Simulation summary

When B7P2As3Sb2 in R3m (biaxial ε∥ = +2.4%, (11-20) plane) is calculated with DFT-HSE06, the calculated minimum direct band gap is 1.839 eV, the E_strained − E_unstrained is 17.43 meV/atom and the average in-plane stress (tensile positive) is 7.858 GPa. We ran DFT-r2SCAN on MgCd3S2Se2 in Fmm2 and found that its calculated minimum direct band gap is 1.748 eV. We ran DD-RSH-CAM on GaAlN2 in Pmc2_1 (biaxial ε∥ = -1%, (001) plane) and found that its calculated minimum direct band gap is 5.072 eV. When Ba2Tl2O5 in Ima2 (biaxial ε∥ = -2.4%, (001) plane) is calculated with DFT-HSE06, the calculated minimum direct band gap is 0.189 eV, the E_strained − E_unstrained is 9.449 meV/atom and the average in-plane stress (tensile positive) is -3.687 GPa. When PtSBr2 in P21/m is calculated with HSEsol, the calculated minimum direct band gap is 2.162 eV. We ran DFT-HSE06 on PbHg2S3 in Cc (on the lattice of CdHg2S3) (remark: doubtful: a control may not isolate what it is meant to, or may not be quite as described) and found that its calculated minimum direct band gap is 2.278 eV. We ran HISS on SiGe7 in P-4m2 (-3% uniaxial strain along [110]) and found that its calculated minimum direct band gap is 1.253 eV, its E_strained − E_unstrained is 7.442 meV/atom and its uniaxial stress σ (positive in tension) is -3.527 GPa. When strontium chromate(VI) in I4_1/amd is calculated with B3LYP, the calculated minimum direct band gap is 4.010 eV. When In6AlAs7 in R3m is calculated with DFT-HSE06, the calculated minimum direct band gap is 0.601 eV. We ran DD-RSH-CAM on Ca3MgF8 in Immm and found that its calculated minimum direct band gap is 13.49 eV. We ran rVV10 on SnGe2SiS8 in P-4 and found that its calculated minimum direct band gap is 2.368 eV. When Ca2SnGeSe4 in P2/m (-2.25% biaxial (001) strain at constant perpendicular cell length) is calculated with DFT-PBEsol, the calculated minimum direct band gap is 0.864 eV. When Cu2CdSiSe4 in Pmn2_1 (+1% strain applied along the [010] axis) is calculated with DFT-HSE06, the calculated minimum direct band gap is 1.586 eV, the E_strained − E_unstrained is 0.454 meV/atom and the uniaxial stress σ (positive in tension) is 0.644 GPa. When Mg2Zr3O8 in C2/m is calculated with r2SCAN+D3(BJ)-ATM, the calculated minimum direct band gap is 4.535 eV. We ran DFT-HSE06 on RbK2Cl3 in P-3m1 and found that its calculated minimum direct band gap is 6.324 eV. When BaCaMgTe3 in Cmcm (+3% biaxial (100) strain at constant perpendicular cell length) is calculated with GLLB-SC, the calculated minimum direct band gap is 3.416 eV. We ran DFT-PBEsol on Cs3Au2I in Immm (-2% strain applied along the [001] axis) and found that its calculated minimum direct band gap is 2.685 eV. We ran DFT-HSE06 on magnesium aluminium oxide spinel in Fd-3m and found that its calculated minimum direct band gap is 7.198 eV. When SrMn2NAs in Cmcm is calculated with r2SCAN50, the calculated minimum direct band gap is 4.239 eV and the maximum local spin moment is 4.229 Bohr magnetons. We ran DD-r2SCANH on SrCu2O4 in Pmna and found that its calculated minimum direct band gap is 2.626 eV. When LiC2Se2 in C2/m is calculated with DFT-PBEsol (remark: doubtful: the gap is so narrow that the bands may be crossed or inverted), the calculated minimum direct band gap is 0.793 eV. We ran r2SCANh on dibarium silicate in Fddd and found that its calculated minimum direct band gap is 5.619 eV. When Sc3GaN4 in Pmmn (cell parameters taken from Sc3InN4) is calculated with DFT-HSE06, the calculated minimum direct band gap is 1.565 eV. When strontium zincate in R-3m (biaxial ε∥ = +2.4%, (0001) plane) is calculated with LC-ωPBE, the calculated minimum direct band gap is 9.822 eV. Experiment gives SrZnO2 (Pnma) a band gap of 3.95 eV (nanostructure, optical absorption edge). We ran DFT-HSE06 on Mg2Si2PSbAs2 in C2 and found that its calculated minimum direct band gap is 1.574 eV. When CdGa4Sb4Te in R3m is calculated with SOGGA (remark: doubtful: the gap is so narrow that the bands may be crossed or inverted), the calculated minimum direct band gap is 0.080 eV. As measured, CdGa4Sb4Te (alloy, F-43m) has a band gap of 0.8 eV (300 K, handbook value). We ran DFT-HSE06 on CaHe2TiF6 in Fm-3m (cell parameters taken from CaHe2ZrF6) and found that its calculated minimum direct band gap is 6.838 eV. When SrCaHf2N4 in P4mm (biaxial ε∥ = +1.6%, (001) plane) is calculated with TASK, the calculated minimum direct band gap is 2.503 eV. We ran r2SCAN+D3(BJ) on Ga5AlP4As2 in P3m1 (-2% strain applied along the [11-20] axis) and found that its calculated minimum direct band gap is 1.277 eV. We ran DFT-PBEsol on zirconium(IV) oxide in C2/m (cell parameters taken from TiO2) and found that its calculated minimum direct band gap is 3.858 eV. When unstrained ZrO2 (monoclinic, P21/c) is measured, the smallest direct gap is 5.3 eV (electron energy loss spectroscopy). We ran DFT-HSE06 on ScAl3N4 in Amm2 (at 2 GPa) and found that its calculated minimum direct band gap is 4.412 eV. When GaS in R-3m (+2.25% shear strain between [1-100] and [0001]) is calculated with N12-SX, the calculated minimum direct band gap is 2.770 eV. As measured, GaS (3-layer polytype, R-3m) has a band gap of 2.55 eV (film, room-temperature photoluminescence).